{"formula": "TiCu2", "case": "(001) film, about 9 Å thick (on the ordered crystal's own axes), with Co for the outermost Cu", "xc": "PBEsol", "electron work function [eV]": 4.3}
{"formula": "monoclinic ordered SnGe2PbSe0.5S3.5", "sg": "Cm", "xc": "rVV10", "hole conductivity effective mass (directional harmonic mean) [m₀]": 0.690, "enthalpy of mixing ΔH_mix from the Pm end members SnPbGe2Se4 and SnPbGe2S4 [meV atom⁻¹]": 7.744}
{"formula": "orthorhombic TiTaMo2 (010)", "sg": "Imm2", "case": "thickness t = 6.7 Å", "xc": "PBEsol", "surface energy per unit area [J/m²]": 2.8}
{"formula": "orthorhombic Hf2TiCN2 (010)", "sg": "Imm2", "case": "thickness t = 9.0 Å", "xc": "PBE", "electron work function [eV]": 2.8}
{"formula": "orthorhombic Ag3Sn (100)", "case": "thickness t = 4.8 Å", "xc": "PBE", "remark": "doubtful: it includes the strain energy of another functional's geometry", "surface energy per unit area [J/m²]": 0.5}
{"formula": "rhombohedral Lu3AlO6", "sg": "R-3", "xc": "SevenNet-l3i5 (machine-learned potential)", "bulk modulus B [GPa]": 165}
{"formula": "cubic Rb2SnI6", "xc": "PBEsol", "bulk modulus B [GPa]": 12}
{"formula": "2H-WS2", "case": "free-standing 2D crystal, 2L", "xc": "rev-vdW-DF2", "electron affinity χ [eV]": 4.2, "observed": "WS2 (R3m): electron affinity 3.62 eV (film, 1 layer, inverse photoemission with UPS)"}
{"formula": "monoclinic ordered Na0.25Li0.75Ta0.5Nb0.5O3", "sg": "Cm", "xc": "SevenNet-0+D3(BJ) (machine-learned potential)", "transverse wave speed c_T in a polycrystalline solid [km s⁻¹]": 1.890, "θ_D from the mean sound velocity [K]": 259.1}
{"formula": "monoclinic RuCo2NiSi8", "sg": "P2/m", "xc": "r2SCAN", "formation energy [eV/atom]": -0.4}
{"formula": "TaNbN2", "sg": "P-6", "xc": "r2SCAN", "DOS within ~0.4 eV of E_F [states/eV per atom]": 0.104}
{"formula": "MoP2", "sg": "Cmc21", "case": "(010) surface, 11.1 Å film", "xc": "r2SCAN", "calculated band gap E_g [eV]": 0.0, "observed": "bulk MoP2 (orthorhombic Cmc21): band gap 0 eV (metallic, no gap)"}